Calculated properties

When NbO2 [#12] is calculated with LAK, the average DOS within approximately ±0.4 eV of the Fermi level is 0.282 states/eV per atom.

When MgSnN2 [#160] (under 10 GPa pressure) is calculated with SCAN, the calculated bandgap is 0.2 eV. Experiment gives MgSnN2 (alloy, Fm-3m) at ambient pressure a band gap of 2.3 eV.

When wurtzite GaAs [#186] is calculated with GFN1-xTB (tight binding), the lowest zone-center optical phonon frequency (negative if imaginary) is 47.01 cm^-1.

We ran PBE+D3(BJ) on Al4Se3S [#156] and found that its calculated bandgap is 1.1 eV.

We ran PBEsol on CaCu5-type LaCo5 [P6/mmm] (-1% biaxial strain in the (0001) plane) and found that its average DOS within approximately ±0.2 eV of the Fermi level is 1.504 states/eV per atom, its spin polarization around the Fermi energy is -80.26 %, its largest local spin magnetic moment μ_spin is 1.528 Bohr magnetons, its strain-induced change in total energy is 1.419 meV atom⁻¹ and its mean biaxial stress (tension positive) is -1.973 GPa. Experimentally, unstrained LaCo5 (P6/mmm) has an ordered moment of 1.76 μB (for Co, 293 K, time-of-flight neutron powder diffraction).

When Li2PdIn [#216] is calculated with PBE, the volume is 16 Å³/atom.

We ran PET-OMat-S (machine-learned potential) on δ-WN [#187] (lattice parameters set to WC values) and found that its lowest zone-center optical phonon frequency (negative if imaginary) is 351.3 cm^-1.

We ran PBE+D3(BJ) on Li2TiWF12 [#166] (-3% equibiaxial strain in (0001)) (remark: doubtful) and found that its harmonic average of the effective mass of holes over crystal directions is 5.234 m_0.

When AlP [F-43m] (on the lattice of AlAs) is calculated with TPSS, the Hill shear modulus is 45.01 GPa, the Hill-averaged Young's modulus is 104.1 GPa, the stiffness matrix element C11 is 95.64 GPa, the stiffness matrix element C12 is 27.98 GPa and the stiffness matrix element C44 is 54.49 GPa.

We ran r2SCAN on Ta3W5 [#47] and found that its volumetric mass density is 18.28 g cm⁻³, its mean nearest-neighbour (NN) spacing is 2.767 Å, its unit-cell parameter a is 3.211 Å, its cell length b is 4.529 Å, its c-axis lattice parameter is 9.134 Å and its mean W-site bond distance (CN = 8) is 2.780 Å.

When CuAsF4 [#65] (under 12 GPa pressure) is calculated with PBEsol, the average DOS within approximately ±0.2 eV of the Fermi level is 0.470 states/eV per atom, the spin polarization around the Fermi energy is -66.64 % and the largest local spin magnetic moment μ_spin is 0.208 Bohr magnetons.

When CoFe2O4 [Fd-3m] is calculated with r2SCAN, the magnetic moment is 1.9 μB/atom. When CoFe2O4 (Fd-3m) is measured, the saturation moment per atom is 0.529 μB (spinel).

We ran PBE on Cd4SiS6 [#9] (under +5.4% shear between [010] and [100]) and found that its m_e* is 0.19 m_0.

When SiGe [#160] (+1% equibiaxial strain in (0001)) is calculated with PET-MAD-S 1.6 (machine-learned potential) (remark: without LO-TO splitting), the highest-frequency Γ mode without LO–TO splitting is 452 cm^-1. In experiments on Si0.5Ge0.5 (diamond-type random alloy, Fd-3m), the highest zone-centre phonon is 490 cm⁻¹ (film, 300 K, Raman scattering).

We ran MACE-MPA-0 (machine-learned potential) on ScAlN2 [#123] and found that its formation enthalpy is -1.4 eV/atom.

We ran r2SCAN0 on Ge7Si [#156] (uniaxial [11-20] strain of -1.5%) and found that its calculated bandgap is 1.5 eV.